Computed values

Formula  Symmetry  System  Method  Calculated band gap E$_g$ [eV]  experimental value
MoRu2Zn  Fm-3m  at 10 GPa  HISS  0.00  -
SnAgAuPd  I$\bar{4}$m2, #119  -  HSE06  0.00  -
GaAlSeS  P3m1  -1% biaxial strain in the (0001) plane  evGW0@r2SCAN  2.48  -
Ag4CuAl5  P4/mmm  -  AM05  0.00  -
Ga$_2$SeS  R3m, #160  (0001) biaxial strain, ε = -1%  BLYP+D3(BJ)  1.57  -
Ti$_2$N$_2$O  Cmc2$_1$, #36  -  HSE06  3.24  -
AuSrP  Cmc2$_1$, #36  -  HISS  0.73  -
B1 PbSe  -  -2.4% [111] uniaxial strain  B3LYP  1.24  unstrained PbSe (cubic, Fm-3m): band gap 0.27 eV (300 K)
Hf$_2$Sc$_2$O$_7$  C2/m, #12  -  HSE06  6.09  -
In3GaAlSb5  R3m  +3% shear strain between [0001] and [1-100]  OFR2  0.00  -
In4Bi3Sb  I4mm  -  HSE06  0.00  -
PdNO$_2$F$_6$  Cmmm, #65  P = 1.5 GPa  optB86b-vdW  0.00  -
MgCs$_2$I$_3$Br  Immm, #71  -  HISS  4.35  -
V$_2$WC$_2$  R$\bar{3}$m, #166  -  PBEsol+DMFT  0.00  -
Al$_6$NbTi  P4/mmm, #123  -  r2SCAN  0.00  -
half-Heusler TiPtGe  F-43m  at 5 GPa  HSE12s  1.53  -
Ga2TeSe  R-3m  +3% shear strain between [11-20] and [1-100]  PBEsol  0.00  GaTe0.5Se0.5 (alloy, monoclinic, C2/m): band gap 1.8 eV (nanostructure, photoluminescence)
In3Ga2P4Sb  R3m  +1.6% biaxial strain in the (0001) plane  r2SCAN+D4  0.00  -
FeMgO$_4$  Pnc2, #30  -  optB88-vdW+U  0.00  -
ZrIr2SSe5  Cm  at 4.5 GPa  HSE06  0.00  -
Sn$_2$Fe$_9$Si  Immm, #71  -  PBEsol  0.00  -
Pb$_3$Ge$_5$  Amm2, #38  (010) biaxial strain, ε = +1.5%  HSEsol+SOC  0.00  -
SnZnP$_2$  P$\bar{4}$m2, #115  -  HSEsol  1.23  SnZnP2 (I-42d): band gap 1.45 eV (298 K)
Nb$_2$YK$_3$O$_8$  P$\bar{3}$m1, #164  -  PBEsol  4.34  -
AgCuB$_2$S$_4$  I$\bar{4}$, #82  (100) biaxial strain, ε = +1.2%  PBEsol  1.86  -
SnGe  Pmna, #53  -  HSE06  0.00  -
RhAl$_2$  C2/m, #12  -  r2SCAN+SOC  0.00  -
moganite (SiO$_2$)  -  +3% biaxial strain in (100), no Poisson relaxation  HSE06  7.41  unstrained SiO2 (phase not stated): band gap 9.0 eV (indirect)
MnInCu$_2$Se$_4$  I$\bar{4}$2m, #121  -  HSE06  0.00  -
Hg$_2$CdMgS$_4$  Pm, #6  -  HSEsol  1.66  -
Zn3AlO4  I-42m  -  HISS  0.00  -
TiRu4Al3  I4/mmm  -  r2SCAN  0.00  -